Computed values

Calculations on PtCo2FeN (P4/mmm, No. 123) (-2% biaxial strain in the (001) plane) with DFT (LDA) yield a mean atomic volume of 10.2 A^3/atom.
With EAM (force field), we obtain for Ta4Mo3 (C2/m) (-1% biaxial strain in the (001) plane) a mean atomic volume of 16.7 A^3/atom.
With DFT-PBEsol, we obtain for theta-aluminium oxide (+2.4% uniaxial strain along [100]) a mean atomic volume of 9.5 A^3/atom. In experiments on unstrained Al2O3 (C2/m), the volume is 9.37 Å³/atom (diffraction).
Calculations on Zn2Co3Nb (P4/mmm, No. 123) with DFT-PBEsol yield a mean atomic volume of 12.2 A^3/atom.
With PET-OMat-S (machine-learned potential), we obtain for Co2Ti2SiGe (Pm, No. 6) (Pm order with 42% unlike pairs) a mean atomic volume of 13.5 A^3/atom.
With SevenNet-l3i5 (machine-learned potential), we obtain for δ-Ni3Ta (+1% uniaxial strain along [100]) a mean atomic volume of 12.4 A^3/atom. As measured, unstrained Ni3Ta (Pmmn) has a volume of 12.22 Å³/atom (diffraction).
Calculations on CrRb2Cl2Br2 (I4/mmm, No. 139) (spins alternating (110) planes) with DFT-PBEsol yield a mean atomic volume of 29.4 A^3/atom.
Calculations on strontium metaniobate (Pmma, No. 51) with DFT-r2SCAN yield a mean atomic volume of 13.6 A^3/atom. In the lab, SrNb2O6 (P21/c) shows a volume of 13.18 Å³/atom (diffraction).
Calculations on LuPtC2 (P4/nmm) with DFT-r2SCAN yield a mean atomic volume of 12.9 A^3/atom.
With DFT-PBEsol, we obtain for Fe5RhPt2 (P3m1) a mean atomic volume of 12.9 A^3/atom.
With DFT-r2SCAN, we obtain for Ni4Sc8AgLi3 (I4/mmm, No. 139) a mean atomic volume of 18.3 A^3/atom.
With DFT-HSE06, we obtain for Al4Ag (R-3m, No. 166) (-1.2% uniaxial strain along [1-100]) a mean atomic volume of 16.4 A^3/atom.
With PET-OMat-S (machine-learned potential), we obtain for Cd5SSeTe3 (Cm, No. 8) (+4.5% biaxial strain in the (001) plane) a mean atomic volume of 33.6 A^3/atom.
With DFT-PBEsol, we obtain for In6Se3S2 (R-3m, No. 166) a mean atomic volume of 24.5 A^3/atom.
With DFT-HSE06, we obtain for AlO (Imm2) (-2% biaxial strain in the (010) plane) a mean atomic volume of 14.2 A^3/atom.
With DFT-HSE06, we obtain for CaNa2Br4 (I4/mmm, No. 139) a mean atomic volume of 35.0 A^3/atom.
Calculations on PtPd3CoCu5 (Pmm2, No. 25) with DFT-PBEsol yield a mean atomic volume of 12.7 A^3/atom.
Calculations on ordered Sn0.5Ge1.5Pb3 (I-4m2, No. 119) with TPSS yield a mean atomic volume of 36.3 A^3/atom.
With DFT-HSE06, we obtain for PbMn4Sc4Si3 (I4mm, No. 107) (spins alternating (101) planes) a mean atomic volume of 18.8 A^3/atom.
Calculations on In2ZrHf3C2 (P-3m1, No. 164) (P-3m1 order with 17% unlike pairs) with DFT-PBEsol yield a mean atomic volume of 17.4 A^3/atom.
Calculations on SnCa4Te5 (I4/mmm, No. 139) (at 6 GPa) with DFT-r2SCAN yield a mean atomic volume of 29.1 A^3/atom.
With r2SCAN+SOC, we obtain for Ga5CuRu4 (P4/mmm, No. 123) a mean atomic volume of 13.4 A^3/atom.
With DFT-HSE06, we obtain for LaSeI (Pnma) (remark: doubtful: the result may have an error that comes from the set-up or the analysis) a mean atomic volume of 44.4 A^3/atom.
Calculations on Cu2Al2Rh (P4/m, No. 83) with DFT-PBEsol yield a mean atomic volume of 12.9 A^3/atom.